HSE06 hybrid DFT run on InV2O6 [C2/m], (001) in-plane biaxial strain of +2.25% finished: magnetic moment = 0.1 μB/atom
HSE06 hybrid DFT run on VMgSe2 [C2/m] finished: volume = 20 Å³/atom
DFT (PBEsol) run on Zn2HgSnS4 [I-42m], (001) in-plane biaxial strain of -1% finished: computed band gap = 1.1 eV
HSE06 hybrid DFT run on Fe2MnGe3 [Cmmm] (remark: doubtful) finished: shear modulus (Hill average) = 58.34 GPa, Young's modulus (Hill average) = 142.7 GPa, Poisson's ratio (Hill average) = 0.223, longitudinal speed of sound in a polycrystal = 4.992 km/s, transverse speed of sound in a polycrystal = 2.980 km/s, elastic Debye temperature = 388.1 K
r2SCAN meta-GGA run on Ga2Al3P5 [R3m], +1.2% uniaxial strain along [11-20] finished: volume = 21 Å³/atom
PET-OMAD-S (machine-learned potential) run on Y4AuAsSe2 [Imma] finished: shear modulus (Hill average) = 34.17 GPa, Young's modulus (Hill average) = 89.48 GPa, highest zone-centre vibration of the computed cell = 203.9 cm⁻¹, energy relative to the P2/m order = 9.562 meV/atom, Poisson's ratio (Hill average) = 0.309, longitudinal speed of sound in a polycrystal = 4.250 km/s
HSE06 hybrid DFT run on TiMn2ZnO6 [R3], (0001) in-plane biaxial strain of -1.5% finished: computed band gap = 2.7 eV
DFT-LDA run on Sc6PtSe2 [P-62m] finished: density of states within about 0.2 eV of the Fermi level = 1.225 states/eV per atom
PET-OMat-S (machine-learned potential) run on zirconium nitride [P63/mmc] finished: volume = 12 Å³/atom [lab value: ZrN (Fm-3m): volume 11.99 Å³/atom (diffraction)]
r2SCAN meta-GGA run on LaPd4Si [Cmmm] (remark: doubtful: it includes the strain energy of another functional's geometry) finished: formation energy = -0.8 eV/atom
LDA+U run on PbCa2O3 [P-3m1] finished: electron effective mass = 1.08 m_e
r2SCAN meta-GGA run on Ga2InB3As6 [P3m1] finished: density = 5.402 g/cm³, mean distance to the nearest neighbour = 2.233 Å, lattice constant a = 3.716 Å, lattice constant c = 18.92 Å, mean distance from the B site to its 4 nearest neighbours = 2.207 Å